Calculated properties

Ba2BiInSe5 [Cmc2_1] by r2SCAN and r2SCAN+rVV10 => refractive index for light polarized along the a axis 2.878, n_b 2.621, n (E ∥ c) 2.624
Ba3Ti2O7 [Fmm2] by DFT (r2SCAN) => refractive index for light polarized along the a axis 2.230, n_b 2.209, n (E ∥ c) 2.183
NaHSO4·H2O [Cc] by DFT (r2SCAN) => refractive index for light polarized at θ = 35° from z and φ = 0° from x 1.439, n_b 1.464, refractive index for light polarized at θ = 55° from z and φ = 180° from x 1.487 [lab value: refractive index = 1.43 (at 589 nm, least principal value, 298 K)]
NaZn(CO3)(OH) [Pc] by DFT (r2SCAN) => refractive index for light polarized at θ = 81° from z and φ = 0° from x 1.546, n_b 1.618, n (E ∥ c) 1.651
InSbSe3 [Cmc2_1] by r2SCAN and r2SCAN+rVV10 => refractive index for light polarized along the a axis 3.724, n_b 3.048, n (E ∥ c) 3.509
AgMg2GaTe4 [I-42m] by r2SCAN and r2SCAN+rVV10 => refractive index for light polarized perpendicular to the c axis 2.616, n (E ∥ c) 2.563
Nd2(C3H2O6)3·6H2O [R32] by r2SCAN and r2SCAN+rVV10 => refractive index for light polarized perpendicular to the c axis 1.550, n (E ∥ c) 1.518
titanium niobium oxide [Cm] by DFT (r2SCAN) => refractive index for light polarized at θ = 35° from z and φ = 180° from x 2.227, refractive index for light polarized at θ = 55° from z and φ = 0° from x 2.236, n_b 2.338 [lab value: TiNb2O7 (alloy, C2/m): refractive index = 2.37 (at 589 nm, spectroscopic ellipsometry)]
MgHgSn2P4 [I-4] by DFT (r2SCAN) => refractive index for light polarized perpendicular to the c axis 3.237, n (E ∥ c) 3.239
CuAu-ordered GaAlN2 by DFT (r2SCAN) => refractive index for light polarized perpendicular to the c axis 2.194, n (E ∥ c) 2.188
BeSiSb2 [I-42d] by DFT (r2SCAN) => refractive index for light polarized perpendicular to the c axis 3.487, n (E ∥ c) 3.472
molybdenum sulfide selenide [P-6m2] by DFT (r2SCAN) => refractive index for light polarized perpendicular to the c axis 3.940, n (E ∥ c) 2.524
KHC4O4Cl2 [P1] by DFT (r2SCAN) => refractive index for light polarized at θ = 44° from z and φ = −1° from x 1.493, refractive index for light polarized at θ = 61° from z and φ = 124° from x 1.647, refractive index for light polarized at θ = 60° from z and φ = −127° from x 1.741
Zn2SiO4 [I-42m] by DFT (r2SCAN) => refractive index for light polarized perpendicular to the c axis 1.745, n (E ∥ c) 1.734 [lab value: Zn2SiO4 (willemite, R-3): refractive index = 1.694 (single crystal, at 589 nm, in the basal plane, 298 K), refractive index = 1.719 (single crystal, at 589 nm, along c, approximate)]
Nd3GaO6 [Cmc2_1] by DFT (r2SCAN) => refractive index for light polarized along the a axis 1.995, n_b 1.987, n (E ∥ c) 2.019
NaCaBe2(BO3)2F [Cc] by DFT (r2SCAN) => refractive index for light polarized at θ = 1° from z and φ = 0° from x 1.547, refractive index for light polarized at θ = 89° from z and φ = 180° from x 1.622, n_b 1.625